Calculated properties

Within GGA-PBEsol, Cs2K2ZnBi2 (R-3m) (remark: doubtful) is found to have a static εr of 10.
Within PET-MAD-S 1.6 (machine-learned potential), In4S3 (R-3m) is found to have a lowest optical phonon frequency at Γ (imaginary shown as negative) of -112.1 cm⁻¹.
h-BN-type MgO (+0.75% biaxial strain in the (11-20) plane) was studied in PBEsol on HSE06 bands + SOC, where its direction-averaged μe at 300 K equals 248.1 cm2/V·s, its 300 K electron mobility averaged within the strain plane equals 242.0 cm2/V·s and its out-of-plane electron mobility at 300 K under in-plane strain equals 260.4 cm2/V·s. In experiments on unstrained MgO (Fm-3m), the electron mobility is 10 cm²/(V s).
CdI2-type SiS2 (P-3m1, trigonal) (+2.25% uniaxial strain along [11-20], other dimensions held) was studied in optB88-vdW (remark: without LO-TO splitting), where its ω_max(Γ) equals 539 cm⁻¹. When unstrained SiS2 (bulk chain structure of edge-sharing tetrahedra, Ibam) is measured, the highest zone-centre phonon is 630 cm⁻¹ (Raman).
Within HSE, CdZnSeTe (I212121) (at 4 GPa) is found to have a computed Eg^dir of 1.755 eV.
Mg2SeTe (I-42d, tetragonal) was studied in r2SCANh, where its computed Eg equals 3.5 eV.
Within GGA-PBEsol, Pb2Sb2O7 (Imma, orthorhombic) (remark: without LO-TO splitting) is found to have an ω_max(Γ) of 729 cm⁻¹.
TiNbMoGe (P4mm, tetragonal) was studied in r²SCAN, where its volumetric mass density equals 7.982 g/cc, its average nearest-neighbor distance equals 2.759 Å, its a-axis lattice constant equals 3.345 Å, its cell length c equals 5.751 Å and its Ge-site bond length averaged over the 14 nearest neighbours equals 2.946 Å.
Sc7InO12 (Pm) was studied in r²SCAN (remark: without LO-TO splitting), where its ω_max(Γ) equals 676 cm⁻¹.
stannite Cu2HgGeS4 (I-42m) (-0.5% biaxial strain in the (110) plane) was studied in HSE, where its average volume per atom equals 20 Å³ per atom. As measured, unstrained Cu2HgGeS4 (I-42m) has a volume of 19.84 Å³/atom (diffraction).
ScTi3N4 (Pm-3m) was studied in HISS, where its near-Fermi-level density of states (DOS, window half-width ≈ 0.2 eV) equals 0.273 states/eV per atom.
Ti2Rh4SiGe (Cmmm, orthorhombic) (+1.5% biaxial strain in the (001) plane) was studied in PET-OMat-S (machine-learned potential), where its lowest optical phonon frequency at Γ (imaginary shown as negative) equals -62.07 cm⁻¹.
HfTi2C2 (Immm, orthorhombic) was studied in r²SCAN, where its volumetric mass density equals 7.523 g/cc, its average nearest-neighbor distance equals 2.151 Å and its mean nearest-neighbour (NN) distance of carbon for a coordination number of 6 equals 2.183 Å.
Within GGA-PBEsol, Na2O (P42/mnm) is found to have a computed Eg^dir of 1.021 eV.
AgTlTe (Cmcm, orthorhombic) was studied in r2SCAN+SOC (remark: doubtful: it includes the strain energy of another functional's geometry), where its heat of formation equals -0.2 eV atom⁻¹. When AgTlTe (Pnma) is measured, the formation enthalpy is -63.6 kJ/mol (298 K, EMF).
Within WC, K2SnGeTe4 (Fmm2, orthorhombic) is found to have a computed Eg of 0.2 eV.
Within PET-MAD-S 1.6 (machine-learned potential), KTaF6 (Fm-3m, cubic) is found to have an elastic constant C11 of 47.51 GPa, an elastic constant C12 of 0.99 GPa and an elastic constant C44 of -2.38 GPa.
TaNbTe2 (P-62m, hexagonal) was studied in OFR2, where its average volume per atom equals 21 Å³ per atom.
Within r²SCAN, Ta2Ru2PtCo3 (C2/m, monoclinic) is found to have a heat of formation of -0.2 eV atom⁻¹.
Nb2VCN2 (Cm) was studied in HSE, where its computed Eg equals 0.0 eV.
MgZr2Ti (P4/mmm, tetragonal) was studied in GGA-PBEsol, where its heat of formation equals 0.0 eV atom⁻¹.
NbCo2Ni (P4/mmm, tetragonal) was studied in r2SCAN+rVV10, where its near-Fermi-level density of states (DOS, window half-width ≈ 0.2 eV) equals 0.313 states/eV per atom, its mean Fermi velocity ⟨vF⟩ equals 3.704 10⁵ m/s, its near-EF spin polarization equals -78.21 % and its largest on-site spin moment equals 0.640 Bohr magnetons.
Within HSE, ScHfMo4 (F-43m, cubic) is found to have an average volume per atom of 18 Å³ per atom.
Within rVV10, HfSeTe (P3m1, trigonal) (remark: without LO-TO splitting) is found to have an ω_max(Γ) of 192 cm⁻¹.
Within optPBE-vdW, MgZn2S3 (P3m1, trigonal) (-0.5% biaxial strain in the (0001) plane) is found to have an average volume per atom of 21 Å³ per atom.
Within HSE, Ga3AsSb2 (I-4m2, tetragonal) is found to have a computed Eg^dir of 0.637 eV.
MoPt2Cu (P4/mmm) was studied in r²SCAN, where its near-Fermi-level density of states (DOS, window half-width ≈ 0.2 eV) equals 0.507 states/eV per atom, its mean Fermi velocity ⟨vF⟩ equals 5.626 10⁵ m/s, its unscreened plasma energy averaged over polarisation directions equals 6.127 eV, its intraband plasma frequency ωp (E ∥ ab) equals 6.301 eV, its c-axis Drude plasma frequency equals 5.766 eV and its directionally averaged resistivity–mean free path product equals 8.991 10⁻¹⁶ Ω m².
TiPdPtAu (I-4m2) was studied in SevenNet-0 (machine-learned potential) (remark: without LO-TO splitting), where its ω_max(Γ) equals 157 cm⁻¹.
Rb2LaAgI6 (P-3m1) was studied in GGA-PBEsol, where its average volume per atom equals 42 Å³ per atom.
Heusler FeCo2Ge (Fm-3m) (-1.2% uniaxial strain along [110]) was studied in r2SCAN+SOC, where its near-Fermi-level density of states (DOS, window half-width ≈ 0.2 eV) equals 0.158 states/eV per atom, its largest on-site spin moment equals 3.104 Bohr magnetons and its magnitude of the largest atomic orbital magnetic moment equals 0.041 Bohr magnetons.
PdCu (P4/mmm, tetragonal) (on the lattice of AuCu) was studied in HSE, where its lowest optical phonon frequency at Γ (imaginary shown as negative) equals 129.6 cm⁻¹.
Within r2SCAN+SOC, Ti3C2 (P-3m1, trigonal) is found to have a heat of formation of -0.9 eV atom⁻¹.